Calculated properties

crystal  space group  experimental value  method  volume [A^3/atom]
monoclinic molybdenum arsenide Mo<sub>2</sub>As<sub>3</sub>  C2/m, #12  -  DFT-PBEsol  16.9
monoclinic strontium silver telluride SrAg<sub>2</sub>Te<sub>2</sub>  C2/c, #15  -  DFT-r2SCAN  31.3
CsBrF6  R-3m  CsBrF6 (R-3): volume 17.48 Å³/atom (diffraction)  DFT-PBEsol  18.7
tetragonal intermetallic V<sub>6</sub>WMn  P4/mmm, #123  -  r²SCAN+rVV10  13.0
monoclinic intermetallic Mg<sub>8</sub>In<sub>3</sub>  C2/m, #12  -  MACE-MPA-0 (machine-learned potential)  23.1
VP4  C2/m  -  DFT-PBEsol  15.2
Ta5Pd  Cmmm  -  optPBE-vdW  17.8
InGa3Al3N7  Cm  -  DFT-PBEsol  11.5
tetragonal intermetallic MoCo<sub>2</sub>Al  P4/mmm, #123  -  DFT-r2SCAN  11.9
IrP2  P21/c  -  DFT-r2SCAN  15.3
monoclinic CuAgHgSnTe<sub>4</sub>  C2, #5  -  DFT-PBEsol  31.0
CaNi2In2  P-1  -  r²SCAN+rVV10  19.7